{"formula": "L12 Rh₃Zr", "sg": "Pm3̄m, no. 221", "xc": "PBE0", "ΔH_f [eV/atom]": -0.92}
{"formula": "cubic ruthenium(IV) oxide", "sg": "Pa3̄, no. 205", "xc": "r2SCAN+D4", "ΔH_f [eV/atom]": -1.17, "expt.": "RuO2 (P42/mnm): formation enthalpy = -305.1 kJ/mol (298 K, Kubaschewski thermochemical tables)"}
{"formula": "trigonal Br₉Rb₃Sb₂", "sg": "P3̄m1, no. 164", "xc": "MS2", "ΔH_f [eV/atom]": -1.18}
{"formula": "gamma-CuTi-type AgZr", "xc": "rVV10", "ΔH_f [eV/atom]": -0.13}